1. CoLaBa₈ (space group P3̄m1): the learned potential PET-OMat, at its own relaxed structure and not DFT's volume after relaxation with a machine learning potential 54.16 A^3/atom, E_f (MLIP energies, MLIP-relaxed geometries) 0.015 eV atom⁻¹, energy relative to competing phases from a machine-learning potential at its own optimized geometries 41 meV/atom
2. Bi₄RhLi (space group I422): the learned potential PET-MAD, at its own relaxed structure and not DFT's volume after relaxation with a machine learning potential 23.87 A^3/atom, E_f (MLIP energies, MLIP-relaxed geometries) -0.116 eV atom⁻¹, energy relative to competing phases from a machine-learning potential at its own optimized geometries 150 meV/atom
3. Ta₄Cu₃O₁₂ (space group Immm): the learned potential PET-MAD, at its own relaxed structure and not DFT's volume after relaxation with a machine learning potential 11.42 A^3/atom, E_f (MLIP energies, MLIP-relaxed geometries) -2.344 eV atom⁻¹, energy relative to competing phases from a machine-learning potential at its own optimized geometries 88 meV/atom
4. GeNF (space group Pca2₁): the learned potential PET-MAD, at its own relaxed structure and not DFT's volume after relaxation with a machine learning potential 12.79 A^3/atom, E_f (MLIP energies, MLIP-relaxed geometries) -1.173 eV atom⁻¹, energy relative to competing phases from a machine-learning potential at its own optimized geometries -1 meV/atom
5. Mn2FeMoO6 (space group R3): the learned potential PET-OMATPES, at its own relaxed structure and not DFT's volume after relaxation with a machine learning potential 10.67 A^3/atom, E_f (MLIP energies, MLIP-relaxed geometries) -1.918 eV atom⁻¹, energy relative to competing phases from a machine-learning potential at its own optimized geometries 51 meV/atom
6. Mn₂PbO₄ (space group Ama2): the learned potential PET-OMATPES, at its own relaxed structure and not DFT's volume after relaxation with a machine learning potential 12.43 A^3/atom, E_f (MLIP energies, MLIP-relaxed geometries) -1.808 eV atom⁻¹, energy relative to competing phases from a machine-learning potential at its own optimized geometries 51 meV/atom
7. Ni₂Si₉C₈ (space group P3m1): the learned potential PET-OMATPES, at its own relaxed structure and not DFT's volume after relaxation with a machine learning potential 10.66 A^3/atom, E_f (MLIP energies, MLIP-relaxed geometries) -0.190 eV atom⁻¹, energy relative to competing phases from a machine-learning potential at its own optimized geometries 150 meV/atom
8. K₃B₂F₉ (space group P1̄): the learned potential PET-MAD, at its own relaxed structure and not DFT's volume after relaxation with a machine learning potential 14.97 A^3/atom, E_f (MLIP energies, MLIP-relaxed geometries) -3.169 eV atom⁻¹, energy relative to competing phases from a machine-learning potential at its own optimized geometries 58 meV/atom
9. FeWB₃ (space group P6₃mc): the learned potential PET-OMATPES, at its own relaxed structure and not DFT's volume after relaxation with a machine learning potential 9.07 A^3/atom, E_f (MLIP energies, MLIP-relaxed geometries) -0.082 eV atom⁻¹, energy relative to competing phases from a machine-learning potential at its own optimized geometries 230 meV/atom
10. Rh₅Ni₈As₅ (space group I4/m): the learned potential PET-OMATPES, at its own relaxed structure and not DFT's volume after relaxation with a machine learning potential 12.54 A^3/atom, E_f (MLIP energies, MLIP-relaxed geometries) -0.176 eV atom⁻¹, energy relative to competing phases from a machine-learning potential at its own optimized geometries 167 meV/atom
11. AlSb₂Se₃ (space group P3̄m1): the learned potential PET-MAD, at its own relaxed structure and not DFT's volume after relaxation with a machine learning potential 28.53 A^3/atom, E_f (MLIP energies, MLIP-relaxed geometries) -0.476 eV atom⁻¹, energy relative to competing phases from a machine-learning potential at its own optimized geometries 74 meV/atom
12. PtZr (space group Fd3̄m): the learned potential PET-MAD, at its own relaxed structure and not DFT's volume after relaxation with a machine learning potential 19.20 A^3/atom, E_f (MLIP energies, MLIP-relaxed geometries) -0.917 eV atom⁻¹, energy relative to competing phases from a machine-learning potential at its own optimized geometries 294 meV/atom [experimental value: PtZr (Cmcm): formation enthalpy -190 kJ/mol; PtZr (Pm-3m): volume 18.13 Å³/atom (diffraction)]